Computed values

A15 Cr3Ge / MS2 / average volume per atom: 12 Å³/atom
Ti3Co (space group #194), same cell size and shape as Ti3Ga / DFT-PBEsol / DOS within ~0.2 eV of EF: 1.773 states/eV per atom
Zr2PtS6 (space group #164), uniaxial [1-100] strain of +2% / DFT (LDA) / average volume per atom: 20 Å³/atom
TiSnPtS6 (space group #146) / r²SCAN+D3(BJ) / cell parameter a: 6.125 Å / c: 17.27 Å / theoretical density: 4.918 g/cm^3 / nearest-neighbor distance averaged over all atoms: 2.411 Å / minimum first-shell coordination distance d_min of S: 2.391 Å / longest S–X distance (X = first-shell neighbor): 2.580 Å
Y2ZnSb4 (space group #115) / PET-OMAD-S (machine-learned potential) / minimum optical phonon frequency ω_min at the Γ point (imaginary modes negative): 62.19 cm^-1
KTlI2 (space group R3m), +3% uniaxial strain along [11-20] / DFT-PBEsol / minimum optical phonon frequency ω_min at the Γ point (imaginary modes negative): 41.63 cm^-1 / direction-averaged optical dielectric constant: 4.122 / polarization-averaged long-wavelength refractive index: 2.030
Sr2H2O2ClBr (space group P3m1) / DFT (r2SCAN) (remark: without LO-TO splitting) / top zone-centre optical mode: 3768 cm^-1
HfO2 (space group #29) / AM05 / average volume per atom: 11 Å³/atom; vs experiment: HfO2 (P21/c): volume 11.53 Å³/atom (diffraction)
Mg3Cu2Sn (space group #123) / hybrid DFT (HSE06) / minimum optical phonon frequency ω_min at the Γ point (imaginary modes negative): 54.09 cm^-1
CaCo2SiP (space group Fmm2) / DFT (r2SCAN) / DOS within ~0.4 eV of EF: 0.576 states/eV per atom
chalcopyrite AgGaSe2 (space group I-42d), at 1.5 GPa / DFT (r2SCAN) (remark: without LO-TO splitting) / top zone-centre optical mode: 250 cm^-1; vs experiment: AgGaSe2 (I-42d) at ambient pressure: highest zone-centre phonon 252 cm⁻¹ (by infrared spectroscopy)
omega-Ti, uniaxial [1-100] strain of -2.4% / GFN1-xTB (tight binding) (remark: without LO-TO splitting) / top zone-centre optical mode: 296 cm^-1
Mn4Zn3GaSi4 (space group #38) / DFT-PBEsol (remark: without LO-TO splitting) / top zone-centre optical mode: 388 cm^-1
SrO2 (space group #63), (001) biaxial strain, ε = +1% / hybrid DFT (HSE06) / calculated smallest valence-to-conduction band gap at the same k-point: 4.721 eV
Zr4CN (space group #65), (010) biaxial strain, ε = +1% / hybrid DFT (HSE06) / DOS within ~0.2 eV of EF: 0.429 states/eV per atom / E_strained − E_unstrained: 4.055 meV/atom / mean in-plane stress (negative in compression): 3.853 GPa
ZrTiC2 (space group P-3m1), on the lattice of ZrTiN2 / DFT (LDA) / DOS within ~0.2 eV of EF: 0.168 states/eV per atom